First-principles data

When Mg3VO4 (space group P4/mmm) is calculated with r2SCAN, the calculated Eg^dir is 2.45 eV.
When Rb2NdScSe4 (space group R3m) is calculated with HSE06 (remark: 4f levels left out), the calculated Eg^dir is 3.06 eV.
We ran HSEsol on cubic perovskite CsHgF3 (space group Pm-3m) and found that its calculated Eg^dir is 4.90 eV, its calculated band gap with SOC is 2.17 eV, its mass per unit volume is 6.92 g cm⁻³ and its energy above the convex hull of competing phases is -15 meV per atom.
We ran HSE06 on SrCaSbH (space group Cmcm) and found that its calculated Eg^dir is 2.04 eV, its mass per unit volume is 3.99 g cm⁻³ and its energy above the convex hull of competing phases is -54 meV per atom.
When SrAgSF (space group P4/nmm) is calculated with HSE06, the calculated Eg^dir is 2.28 eV, the mass per unit volume is 5.38 g cm⁻³ and the energy above the convex hull of competing phases is 5 meV per atom.
We ran HSE06 on Co₂SeI₂ (space group I4̄m2) and found that its calculated Eg^dir is 2.66 eV.
When NaTi2O4 (space group Pmmn) is calculated with r2SCAN+U, the calculated Eg^dir is 0.53 eV.
When CoF3 (space group I4/mmm) is calculated with r2SCAN+U, the calculated Eg^dir is 2.21 eV.
We ran HSE06 on BaZnAsF (space group P4/nmm) and found that its calculated Eg^dir is 1.00 eV.
When PdTeSe₄ (space group P1̄) is calculated with HSE06, the calculated Eg^dir is 0.32 eV.
We ran HSE06 on BaNiP2 (space group Pmma) and found that its calculated Eg^dir is 1.28 eV.
We ran r2SCAN+U on CuMg₃Ni₂O₆ (space group C2/m) and found that its calculated Eg^dir is 1.11 eV.
We ran r2SCAN+U on CrVOF3 (space group P1) and found that its calculated Eg^dir is 0.86 eV.
We ran PBE on Be₂B₂O₅ (space group C2/c) and found that its calculated Eg^dir is 5.74 eV.
When Mg₂In₂S₅ (space group P3̄m1) is calculated with HSE06, the calculated Eg^dir is 2.16 eV.
When PbO (space group Pmmn) is calculated with HSE06, the calculated Eg^dir is 3.24 eV. In experiments on PbO (P4/nmm), the smallest direct gap is 2.84 eV (300 K, optical absorption).
We ran r2SCAN+rVV10 on Cu₂O(SO₄) (space group P1̄) and found that its calculated Eg^dir is 1.09 eV.
When NaLiBa₂F₆ (space group P4/mmm) is calculated with r2SCAN, the calculated Eg^dir is 7.01 eV.
We ran HSE06 on AlSbOF₆ (space group C2/m) and found that its calculated Eg^dir is 5.12 eV.
We ran HSE06 on Lu₂O₃ (space group R3̄c) and found that its calculated Eg^dir is 5.86 eV and its mass per unit volume is 9.63 g cm⁻³. Experiment gives Lu2O3 (Ia-3) a band gap of 5.5 eV (optical edge). Experiment gives Lu2O3 (bixbyite, Ia-3) a density of 9.39 g/cm³ (single crystal).
We ran HSE06 on KPd2Br4Cl (space group Cc) and found that its calculated Eg^dir is 2.18 eV.
When Sc(SO₄)Cl (space group C2/c) is calculated with HSE06, the calculated Eg^dir is 5.95 eV.
When Mg(BF4)Br (space group C2/c) is calculated with HSE06, the calculated Eg^dir is 6.31 eV.
We ran PBE on PbGeTe₂ (space group R3m) and found that its calculated Eg^dir is 0.84 eV.